Calculated properties

Experiment gives OsSe2 (Pa-3) a volume of 17.52 Å³/atom (diffraction). DFT-PBEsol gives pyrite-type OsSe₂ a cell volume per atom of 17 Å^3/atom.